When BaInSiF (P4/nmm) is calculated with r²SCAN, the formation enthalpy is -1.7 eV atom⁻¹. We ran PET-OMat-S (machine-learned potential) on Pb3GeSe4 (P4/mmm) and found that its atomic volume is 28 A^3/atom. When PdHf<sub>2</sub>Si<sub>2</sub> (Immm, orthorhombic) (external pressure of 3 GPa) is calculated with HSEsol (remark: without LO-TO splitting), the highest Γ-point phonon frequency is 482 cm-1. When VLi<sub>2</sub>I<sub>3</sub>F (Immm, orthorhombic) is calculated with HSE06 (remark: without LO-TO splitting), the highest Γ-point phonon frequency is 448 cm-1. When PdInCu (P2<sub>1</sub>/m, monoclinic) is calculated with MACE-MPA-0 (machine-learned potential), the lowest q = 0 optical phonon frequency ν<sub>opt</sub> (minus sign if imaginary) is 73.90 cm-1. When V<sub>2</sub>TiTa<sub>3</sub>C<sub>6</sub> (P3m1, trigonal) is calculated with HSE06, the formation enthalpy is -0.7 eV atom⁻¹. When LaBaI<sub>5</sub> (C2/c, monoclinic) is calculated with HSE06, the calculated E<sub>gap</sub> is 3.3 eV. When Ga<sub>2</sub>ZnMgSr (I-4m2, tetragonal) (+1.5% biaxial (110) strain at constant perpendicular cell length) is calculated with GGA-PBEsol, the D(E) averaged from about 0.2 eV below to about 0.2 eV above E<sub>F</sub> is 0.437 states/eV per atom, the E(ε) − E(0) is 3.483 meV per atom and the average in-plane stress (tensile positive) is 1.682 GPa. Measurements on CdO (Fm-3m) find a highest zone-centre phonon of 262 cm⁻¹ (rocksalt, infrared measurements). When B1 CdO is calculated with GGA-PBEsol (remark: without LO-TO splitting), the highest Γ-point phonon frequency is 259 cm-1. We ran HSE06 on ordered Cd<sub>0.5</sub>Hg<sub>0.5</sub>S<sub>0.5</sub>Te<sub>0.5</sub> (Pmm2, orthorhombic) and found that its calculated lowest direct band-gap energy E<sub>dir</sub> is 0.478 eV. When Ag<sub>4</sub>PdSr (P-6m2, hexagonal) is calculated with PET-OMat-S (machine-learned potential), the atomic volume is 21 A^3/atom. When Cu<sub>2</sub>PdFe (P4mm, tetragonal) is calculated with HSE06 (remark: doubtful: the run may have ended in a false, metastable or unconverged electronic or spin state), the D(E) averaged from about 0.2 eV below to about 0.2 eV above E<sub>F</sub> is 0.336 states/eV per atom and the spin polarization around the Fermi energy is -37.47 %. We ran r²SCAN on TaPO<sub>5</sub> (P4/nmm, tetragonal) (external pressure of 10 GPa) and found that its lowest q = 0 optical phonon frequency ν<sub>opt</sub> (minus sign if imaginary) is -119.3 cm-1, its direction-averaged optical dielectric constant is 3.818, its n<sub>avg</sub> (long-wavelength limit, mean over directions) is 1.954 and its birefringence (n<sub>e</sub> − n<sub>o</sub>) is 0.091. When RhMnTiGe (F-43m, cubic) is calculated with SCAN, the calculated E<sub>gap</sub> is 0.5 eV. As measured, unstrained RuO2 (rutile, P42/mnm) has a highest zone-centre phonon of 716 cm⁻¹ (single crystal, B2g, highest of Raman-active modes only, Raman scattering). When RuO<sub>2</sub> (P4<sub>2</sub>/mnm, tetragonal) (-1.5% equibiaxial strain in (110)) is calculated with HSE06 (remark: without LO-TO splitting), the highest Γ-point phonon frequency is 761 cm-1. When Ga<sub>3</sub>B<sub>2</sub>NSb<sub>4</sub> (R3m, rhombohedral) is calculated with GGA-PBEsol, the D(E) averaged from about 0.2 eV below to about 0.2 eV above E<sub>F</sub> is 0.221 states/eV per atom.